CH3NH3AsO2·H2O (P21): theory against experiment

Volume: calculated: r²SCAN+rVV10 9.16 Å³/atom | lab: 9.49 Å³/atom (100 K, diffraction)